Computed values

## SiS2 (P3221), at 3 GPa
HSE results
remark: without LO-TO splitting
ω_max(Γ): 570 cm^-1
measured: SiS2 (bulk chain structure of edge-sharing tetrahedra, Ibam) at ambient pressure: highest zone-centre phonon = 630 cm⁻¹ (Raman)

## CsNCO (R3m)
SevenNet-0 (machine-learned potential) results
remark: without LO-TO splitting
ω_max(Γ): 2139 cm^-1

## SnMoS4 (Cm)
r2SCAN+rVV10 results
remark: without LO-TO splitting
ω_max(Γ): 385 cm^-1

## Li2MgThTe4 (P2/m)
HSE results
remark: without LO-TO splitting
ω_max(Γ): 248 cm^-1

## Lu2BaS4 (Fd-3m)
r²SCAN results
remark: without LO-TO splitting
ω_max(Γ): 333 cm^-1

## PdPtSi4 (P4/mmm), under an applied pressure of 15 GPa
DFT-LDA results
remark: without LO-TO splitting
ω_max(Γ): 476 cm^-1

## L12 Pt3Sn (Pm-3m)
HSE results
remark: without LO-TO splitting
ω_max(Γ): 175 cm^-1

## Cd2SrBa2 (P-3m1)
MACE-MPA-0 (machine-learned potential) results
remark: without LO-TO splitting
ω_max(Γ): 89 cm^-1